Computed values

formula; space group; system; functional; result; experiment
monoclinic TiWNi2Si2; No. 11; external pressure of 5 GPa; r²SCAN; mean atomic volume 12.5 Å^3/atom; -
monoclinic HfZrTi2S4Se4; No. 12; -; BEEF-vdW; density of electronic states g(E) within roughly 0.4 eV on either side of the Fermi level 0.354 states/eV per atom; -
chalcopyrite silver aluminum selenide; -; +0.5% axial strain in the [001] direction; HSE; "calculated direct band gap 2.322 eV; median of the optical transition energies 6.598 eV; E(ε) − E(0) 0.054 meV/atom; uniaxial stress (tension positive) 0.156 GPa"; unstrained AgAlSe2 (I-42d): band gap 2.5 eV
Zr3IrCoNiAl3; P-6; +1.2% biaxial strain in the (0001) plane; SevenNet-0 (machine-learned potential); mean atomic volume 16.6 Å^3/atom; -